Computed values

- Pa(SO₄)₂I (space group P3̄m1): r²SCAN calculated least direct gap 1.09 eV, calculated band gap with spin-orbit coupling 0.73 eV
- NH₄Cl·NH₃ (space group Pca2₁): HSE calculated least direct gap 6.26 eV, calculated band gap with spin-orbit coupling 6.23 eV
- TiBO3 (space group C2/c): HSE calculated least direct gap 2.74 eV
- Ba₃LaPt₂O₉ (space group C2/c): HSE calculated least direct gap 0.34 eV
- K₄InCl₅ (space group C2/m): HSE calculated least direct gap 4.54 eV, calculated band gap with spin-orbit coupling 4.44 eV
- C₁₈H₃₀N₄S₂ (space group P1̄): HSE calculated least direct gap 4.86 eV, calculated band gap with spin-orbit coupling 4.82 eV
- CeWO₅ (space group C2/c): HSE calculated least direct gap 2.78 eV, calculated band gap with spin-orbit coupling 2.73 eV, calculated least direct gap with spin-orbit coupling 2.75 eV
- KFeF4 (space group Cmcm): HSE calculated least direct gap 4.94 eV
- C₈H₈N₂O₂ (space group P1̄): HSE calculated least direct gap 3.94 eV, calculated band gap with spin-orbit coupling 3.94 eV
- RbTlS (space group P3m1): HSE calculated least direct gap 2.24 eV, calculated band gap with spin-orbit coupling 2.11 eV, calculated least direct gap with spin-orbit coupling 2.16 eV
- dirubidium tetrachlorochromate (Rb₂CrCl₄) (space group Cmce): r2SCAN+U+rVV10 calculated least direct gap 1.34 eV
- Ra2BiAt (space group R-3m): r2SCAN+rVV10 calculated least direct gap 1.02 eV, calculated band gap with spin-orbit coupling 0.54 eV, calculated least direct gap with spin-orbit coupling 0.54 eV
- K3BiNp2Se6 (space group C2/m): HSE calculated least direct gap 2.50 eV
- LiTlBi₂O₆ (space group R3): HSE calculated least direct gap 1.96 eV, calculated band gap with spin-orbit coupling 1.66 eV, calculated least direct gap with spin-orbit coupling 1.92 eV
- BaZnOTe (space group P3m1): HSE calculated least direct gap 2.90 eV, calculated band gap with spin-orbit coupling 2.62 eV, calculated least direct gap with spin-orbit coupling 2.62 eV
- CuMnGaO₄ (space group P4₁22): HSE calculated least direct gap 0.89 eV
- FrLiPbO3 (space group P21/m): HSE calculated least direct gap 2.68 eV, calculated band gap with spin-orbit coupling 2.53 eV, calculated least direct gap with spin-orbit coupling 2.64 eV
- CaY₂SnO₆ (space group R3̄): HSE calculated least direct gap 5.96 eV, calculated band gap with spin-orbit coupling 5.69 eV, calculated least direct gap with spin-orbit coupling 5.95 eV
- CsBeTiTe3 (space group P21/m): HSE calculated least direct gap 0.86 eV
- Zn₂V₃O₈ (space group P6₃mc): HSE calculated least direct gap 2.41 eV
- cobalt(III) phosphate (CoPO₄) (space group P2₁): HSE calculated least direct gap 3.03 eV
- α-BiBO (space group C2): HSE calculated least direct gap 5.85 eV, calculated band gap with spin-orbit coupling 4.85 eV, calculated least direct gap with spin-orbit coupling 5.14 eV; vs measured: band gap 4.55 eV (single crystal)
- Li₅MnOF₅ (space group P6̄m2): r2SCAN+U calculated least direct gap 2.83 eV
- Ca₄BiSbI₂ (space group P2/m): HSE calculated least direct gap 1.61 eV, calculated band gap with spin-orbit coupling 1.21 eV, calculated least direct gap with spin-orbit coupling 1.21 eV
- Zr₄O₅N₂ (space group P1): HSE calculated least direct gap 3.61 eV, calculated band gap with spin-orbit coupling 3.40 eV
- CsRb2Al3F12 (space group R-3m): HSE calculated least direct gap 8.62 eV, calculated band gap with spin-orbit coupling 8.55 eV
- C₉H₆O₈Pb₂ (space group P1̄): HSE calculated least direct gap 4.17 eV, calculated band gap with spin-orbit coupling 4.11 eV, calculated least direct gap with spin-orbit coupling 4.14 eV
- Rb₂DyBiSe₄ (space group P2/m): HSE (remark: 4f levels left out) calculated least direct gap 2.57 eV
- NaDyS2 (space group R-3m): HSE (remark: 4f levels left out) calculated least direct gap 4.09 eV
- Li₃TeSe₃Cl (space group R3m): HSE calculated least direct gap 2.75 eV, calculated band gap with spin-orbit coupling 2.54 eV, calculated least direct gap with spin-orbit coupling 2.72 eV
- Cm₂CCl₂ (space group P3̄m1): HSE calculated least direct gap 0.43 eV
- RbReO₃S (space group P2₁/c): HSE calculated least direct gap 3.87 eV, calculated band gap with spin-orbit coupling 3.83 eV, calculated least direct gap with spin-orbit coupling 3.83 eV